platinum(II) sulfide (space group P4_2/m); MACE-MPA-0 (machine-learned potential); volume: 17.7 Å³ per atom; vs experimental value: PtS (P42/mmc): volume 18.36 Å³/atom (diffraction)
intermetallic ScCoZn (space group Imma); PBEsol; volume: 14.3 Å³ per atom
gallium aluminum arsenide Ga4AlAs5 (space group I-4), +1.5% (001) biaxial strain; MACE-MPA-0 (machine-learned potential); volume: 23.9 Å³ per atom
NbCo3B2 (space group P6/mmm); HSE12s; volume: 9.5 Å³ per atom